DFT results

[HSE06+D3] orthorhombic BiO₃Y (space group Pnma, No. 62): computed bandgap energy = 3.66 eV [measured: BiO3Y (defective fluorite-type cubic, Fm-3m): smallest direct gap 3.6 eV (film, spectroscopic ellipsometry and optical transmission)]